Simulation summary

DFT-r2SCAN gives Mn2AsP [Pmma] a ΔHf of -0.46 eV per atom.
r2SCAN+U+rVV10 predicts that manganese monochloride [#221] has a total magnetic moment per atom of 0.00 μB per atom.
DFT-r2SCAN gives copper nickel oxide (Cu2Ni5O8) [#71] a maximum on-site magnetic moment of 1.58 μB, a spin polarization ratio at the Fermi energy (absolute value) of 85 % and an energy of the lowest non-ferromagnetic order relative to the ferromagnetic state of -142 meV per magnetic atom.
DFT-r2SCAN predicts that BaYMgO2(BO3) [#100] has a total magnetic moment per atom of 0.00 μB per atom.
r2SCAN+U+rVV10 gives cesium manganese chloride (CsMnCl4) [#123] a maximum on-site magnetic moment of 3.86 μB, a magnetisation μ0M of 0.26 T, a spin polarization ratio at the Fermi energy (absolute value) of 100 % and an energy of the lowest non-ferromagnetic order relative to the ferromagnetic state of 7 meV per magnetic atom.
DFT-r2SCAN gives CaZnOSe [P63mc] a ΔHf of -2.01 eV per atom.
DFT-r2SCAN predicts that rock-salt lithium chloride [#225] has a total magnetic moment per atom of 0.00 μB per atom.
r2SCAN+U gives sodium ferrite [#122] a crystallographic density Dx of 3.42 g/cm^3 and an energy relative to the most stable decomposition products of 13 meV/atom. When NaFeO2 (phase not stated) is measured, the density is 4.05 g/cm³.
DFT-r2SCAN predicts that MnRh [Pm-3m] has a ΔHf of -0.42 eV per atom.
r2SCAN+U gives iron zirconium fluoride (FeZrF6) [#71] a cell volume per atom of 16.9 A^3/atom.
DFT-r2SCAN gives wurtzite lithium bromide [#186] a cell volume per atom of 25.0 A^3/atom. Measurements on LiBr (Fm-3m) find a volume of 20.81 Å³/atom (diffraction).
DFT-r2SCAN predicts that Heusler Co2MnSi [Fm-3m] has a ΔHf of -0.49 eV per atom. In experiments on it, the formation enthalpy is -0.4394 eV/atom (powder, 298 K, high-temperature direct synthesis calorimetry).